Simulation summary

PBEsol predicts that the (311) surface of Mg [Fm-3m] (9.5 Å film) has a DOS within ~0.2 eV of E$_{F}$ of 0.517 states/eV per atom.
PBEsol gives the (11-20) surface of LuThAl6 [P-6m2] (6.3 Å film) a DOS within ~0.2 eV of E$_{F}$ of 0.799 states/eV per atom.
PBE gives the (101) surface of L10 NiFe [P4/mmm] (10.1 Å film) a DOS within ~0.2 eV of E$_{F}$ of 0.833 states/eV per atom, a spin polarization near the Fermi level of -60.71 % and a largest single-site spin moment (m$_{max}$) of 2.845 Bohr magnetons.
PBE predicts that the (1 1 0) orthorhombic SnPb surface [Pmma] (slab thickness = 11.8 Å) has a DOS within ~0.2 eV of E$_{F}$ of 0.565 states/eV per atom.
PBEsol predicts that the (1 0 0) C54 TiSi$_{2}$ surface [Fddd] (slab thickness = 3.6 Å) has a DOS within ~0.2 eV of E$_{F}$ of 0.647 states/eV per atom.
r2SCAN gives the (10-10) surface of VMoN2 [P63/mmc] (7.3 Å film) a DOS within ~0.2 eV of E$_{F}$ of 0.472 states/eV per atom.
RPBE predicts that a (11$\bar{2}$0)-oriented film of AuPd (thickness ≈ 8 Å, indexed as {110} in the underlying cubic cell) has a DOS within ~0.2 eV of E$_{F}$ of 0.988 states/eV per atom.
PBE predicts that the (1 1 0) L10 CuAu surface [P4/mmm] (slab thickness = 8.1 Å) has a DOS within ~0.2 eV of E$_{F}$ of 0.317 states/eV per atom.
PBEsol predicts that cubic SnFeRu$_{2}$ [Fm$\bar{3}$m] has a DOS within ~0.2 eV of E$_{F}$ of 0.609 states/eV per atom, a Fermi-surface average of v$_{F}$ of 3.565 10⁵ m/s, a spin polarization near the Fermi level of 53.17 % and a largest single-site spin moment (m$_{max}$) of 3.069 Bohr magnetons. Experimentally, SnFeRu2 (Fm-3m) has an ordered moment of 3.16 μB (for Fe, at 15 K, by neutron diffraction, on a powder).
PBE+D3(BJ) predicts that a two-dimensional (2D) nanosheet of rhombohedral TaSTe [R3m] (2-layer) has a DOS within ~0.2 eV of E$_{F}$ of 0.990 states/eV per atom.
PBEsol gives the (1 1 0) tetragonal NiPtCo$_{2}$Fe$_{2}$ surface [P4/mmm] (slab thickness = 4.1 Å) a DOS within ~0.2 eV of E$_{F}$ of 0.784 states/eV per atom and a largest single-site spin moment (m$_{max}$) of 3.023 Bohr magnetons.
LDA predicts that hexagonal AlNi [P6/mmm] has a DOS within ~0.2 eV of E$_{F}$ of 0.373 states/eV per atom.